Calculated properties

When RbLiCdS2 [I-4m2, #119] is calculated with PBEsol, the volume per atom is 23 Å3/atom.

We ran r2SCAN on CuInSTe [I212121] and found that its ρ_calc is 5.496 g/cc, its mean NN distance is 2.451 Å, its cell parameter a is 5.865 Å, its lattice parameter b is 5.913 Å, its lattice parameter c is 11.78 Å and its average of the 4 shortest interatomic distances from the In site is 2.663 Å.

When ReRhCoSi [F-43m, #216] (on the lattice of MnRhCoSi) is calculated with PBEsol, the N(E) within ~0.2 eV of EF is 1.325 states/eV per atom, the average Fermi velocity is 2.277 10⁵ m/s, the spin polarization P close to the Fermi level is -38.51 % and the largest on-site spin moment is 0.940 μ_B.

When Ti3In2 [R-3m] is calculated with SCAN+rVV10, the N(E) within ~0.2 eV of EF is 0.658 states/eV per atom, the spin polarization P close to the Fermi level is -6.83 % and the largest on-site spin moment is 0.985 μ_B.

We ran HSEsol+SOC on SnSi2Ge3N8 [Pm] and found that its hole effective mass mh* harmonically averaged over directions is 1.365 m₀ and its alloy formation enthalpy from the Pm parent compounds SnSi5N8 and SnGe5N8 is -3.399 meV per atom.

When Nb2PtPd3 [Pmm2, #25] is calculated with optB88-vdW, the E_form is -0.5 eV atom⁻¹.

When rocksalt BaO [Fm-3m, #225] (-1% biaxial strain in the (001) plane) is calculated with r2SCAN, the volume per atom is 21 Å3/atom.

We ran r2SCAN+rVV10 on FeIr3Al2 [P-3m1] and found that its N(E) within ~0.4 eV of EF is 0.409 states/eV per atom, its spin polarization P close to the Fermi level is -43.79 % and its largest on-site spin moment is 3.392 μ_B.

We ran vdW-DF3-opt2 on Li2AuBr [Fm-3m, #225] and found that its calculated Eg (direct) is 0.383 eV.

When KBr2 [C2/m, #12] (+1.5% biaxial strain in the (100) plane) is calculated with AM05 (remark: without LO-TO splitting), the highest phonon wavenumber at q = 0 (without LO–TO splitting) is 209 1/cm.

We ran r2SCAN on geikielite (MgTiO3) [R-3, #148] and found that its min. optical phonon freq. at Γ (imag. as negative) is 226.9 1/cm, its orientation-averaged phonon thermal conductivity at 300 K is 12.35 W/m-K, its phonon thermal conductivity perpendicular to the c-axis at 300 K is 12.70 W/m-K, its lattice thermal conductivity κL along c at 300 K is 11.65 W/m-K and its direction-averaged lattice contribution to the thermal conductivity at 300 K with every element isotopically pure is 12.49 W/m-K. In experiments on it, the thermal conductivity is 7.53 W/(m K) (commercial dielectric ceramic grade) and the thermal conductivity is 6.7 W/(m K) (ceramic, 298 K, 1.7% porosity).

When AgGeTaO5 [C2/c, #15] is calculated with HSE06, the calculated band-gap energy is 4.0 eV.

We ran MACE-MPA-0 (machine-learned potential) on Nb2Cr [I4/mcm] and found that its GH is 45.39 GPa, its isotropic Young's modulus in the Voigt–Reuss–Hill (VRH) scheme is 125.3 GPa, its single-crystal elastic constant C11 is 223.4 GPa, its single-crystal elastic constant C12 is 120.2 GPa, its single-crystal elastic constant C13 is 168.8 GPa and its single-crystal elastic constant C33 is 228.4 GPa.

When Hf2N2O [I4/mmm] is calculated with PBEsol, the volume per atom is 17 Å3/atom.

When LiZnP [Cmc2_1, #36] is calculated with vdW-DF2, the volume per atom is 17 Å3/atom. In the lab, LiZnP (F-43m) shows a volume of 16.08 Å³/atom (diffraction).

When HfNi6Ge [P-6m2, #187] is calculated with r2SCAN, the volume per atom is 12 Å3/atom.